- Ag1 Al1 (Amm2, orthorhombic): SevenNet-l3i5 (machine-learned potential) volume 18.2 Å³ per atom; vs experimental value: Ag1 Al1 (R-3m): volume 17.18 Å³/atom (diffraction)
- Ge4 Mg7 Zn1 (P-43m, cubic): HSE06 elastic Debye temperature 427.0 K